DFT results

At the SevenNet-0+D3(BJ) (machine-learned potential) level, GaAl2B3N6 (space group Cm, #8) (remark: without LO-TO splitting) shows an ω_max(Γ) of 1020 cm-1.

According to GGA-PBE, ZrWC2 (space group P-6m2) (remark: without LO-TO splitting) has an ω_max(Γ) of 726 cm-1.

At the DFT-LDA level, rock-salt tin monophosphide (remark: without LO-TO splitting) shows an ω_max(Γ) of 138 cm-1.

According to DFT-LDA, AuZr2 (space group I4/mmm, #139) (remark: without LO-TO splitting) has an ω_max(Γ) of 215 cm-1.

At the PET-MAD-S 1.6 (machine-learned potential) level, Ge3N4 (space group P31c) (at 4 GPa) (remark: without LO-TO splitting) shows an ω_max(Γ) of 912 cm-1. Measurements on Ge3N4 (Fd-3m) at ambient pressure find a highest zone-centre phonon of 856 cm⁻¹ (powder, Raman spectroscopy).

At the GGA-PBE level, Ga2Al3P5 (space group I-4m2) (at 4.5 GPa) (remark: without LO-TO splitting) shows an ω_max(Γ) of 482 cm-1.

According to PET-OMat-S (machine-learned potential), AgCo7O8 (space group R-3m) (remark: doubtful: it relaxed to a cell whose proportions differ from the given one's by over 8%; without LO-TO splitting) has an ω_max(Γ) of 535 cm-1.

According to r²SCAN, delafossite copper indium oxide (remark: without LO-TO splitting) has an ω_max(Γ) of 672 cm-1. Experiment gives CuInO2 (R-3m) a highest zone-centre phonon of 678 cm⁻¹ (3-layer polytype, powder, Raman).

According to DFT-LDA, PbCdSeTe (space group R3m, #160) (+1.6% [0001] uniaxial strain) (remark: without LO-TO splitting) has an ω_max(Γ) of 133 cm-1.

At the GGA-PBEsol level, Fe3Rh (space group Fm-3m, #225) (remark: without LO-TO splitting) shows an ω_max(Γ) of 248 cm-1.

According to optB88-vdW, 2H-tungsten(IV) selenide (space group P63/mmc, #194) ((0001) biaxial strain, ε = +2%) (remark: without LO-TO splitting) has an ω_max(Γ) of 289 cm-1. Experimentally, unstrained WSe2 (P63/mmc) has a highest zone-centre phonon of 310 cm⁻¹ (resonant Raman scattering).

At the GGA-PBEsol level, nickel disilicide (NiSi2) (space group Fm-3m, #225) (at 3 GPa) (remark: without LO-TO splitting) shows an ω_max(Γ) of 346 cm-1.

At the Stillinger-Weber (force field) level, ordered HgS0.4Se0.6 (space group I-4m2, #119) (remark: without LO-TO splitting) shows an ω_max(Γ) of 338 cm-1.

According to GGA-PBEsol, cubic perovskite lead(II) zirconate (fixed BaZrO3 cell) (remark: without LO-TO splitting) has an ω_max(Γ) of 508 cm-1.

According to GGA-PBE, BaCdBiF (space group P4/nmm, #129) (-1% [001] uniaxial strain) (remark: without LO-TO splitting) has an ω_max(Γ) of 197 cm-1.

According to MACE-MPA-0 (machine-learned potential), Sn2HfZrO6 (space group Fm-3m, #225) (remark: without LO-TO splitting) has an ω_max(Γ) of 817 cm-1.